Ga2La in P6/mmm / PBEsol / average volume per atom: 23.3 A^3/atom; vs experimental value: volume 23.71 Å³/atom (diffraction)
MoW2O9 in Cmmm, +2% biaxial strain in the (010) plane / vdW-DF-cx / average volume per atom: 15.7 A^3/atom
WMoN2 in P-3m1 / SevenNet-l3i5 (machine-learned potential) / average volume per atom: 10.3 A^3/atom
rock-salt tin monotelluride in Fm-3m, -3% biaxial strain in the (001) plane / PBE / average volume per atom: 30.9 A^3/atom; vs experimental value: unstrained SnTe (Fm-3m): volume 31.11 Å³/atom (diffraction)
CuMoTi in F-43m / r2SCAN / average volume per atom: 17.9 A^3/atom
Sn4Cu3Au in Pmma, -2% biaxial strain in the (001) plane / r2SCAN / average volume per atom: 19.5 A^3/atom
Ni3Li2SbO8 in R-3m / MACE-MPA-0 (machine-learned potential) / average volume per atom: 10.4 A^3/atom
RuNbCN in P3m1 / MACE-MPA-0 (machine-learned potential) / average volume per atom: 11.1 A^3/atom
epsilon-titanium dihydride in I4/mmm / PBE / average volume per atom: 7.2 A^3/atom; vs experimental value: volume 7.25 Å³/atom (diffraction)
NbZrCN in P4/mmm / r2SCAN / average volume per atom: 11.8 A^3/atom
Al3In2NP4 in R3m, at 4 GPa / LDA / average volume per atom: 19.0 A^3/atom
AuAg in Pm / MACE-MPA-0 (machine-learned potential) / average volume per atom: 18.0 A^3/atom
Al4Ga3NAs6 in R3m / r2SCAN / average volume per atom: 21.0 A^3/atom
Ga4As3Bi in Pmm2 / r2SCAN / average volume per atom: 24.8 A^3/atom
InNi2As in Pmn21 / MACE-MPA-0 (machine-learned potential) / average volume per atom: 15.5 A^3/atom
CsCl-type PdMg / PBE / average volume per atom: 16.2 A^3/atom; vs experimental value: volume 15.78 Å³/atom (diffraction)
PbNa in P4/mmm / r2SCAN / average volume per atom: 27.8 A^3/atom; vs experimental value: PbNa (I41/acd): volume 31.04 Å³/atom (diffraction)
BaPCl in Cc, -1% biaxial strain in the (001) plane / PET-OMAD-S (machine-learned potential) / average volume per atom: 29.4 A^3/atom
Cr5Te8 in P-3m1, +1% biaxial strain in the (0001) plane / PBE / average volume per atom: 25.8 A^3/atom
ordered HgS0.4Se0.4Te0.2 in I-4m2 / PBE / average volume per atom: 30.4 A^3/atom
PdNiSi2 in Pmn21 / SevenNet-l3i5 (machine-learned potential) / average volume per atom: 13.7 A^3/atom
C14 Zn2Ti / PBE / average volume per atom: 15.1 A^3/atom; vs experimental value: volume 15.19 Å³/atom (diffraction)
InBNP in P3m1 / SCAN / average volume per atom: 13.8 A^3/atom
Ga4InYN6 in Cm, +2.4% biaxial strain in the (010) plane / PET-MAD-S 1.6+D3(BJ) (machine-learned potential) / average volume per atom: 13.2 A^3/atom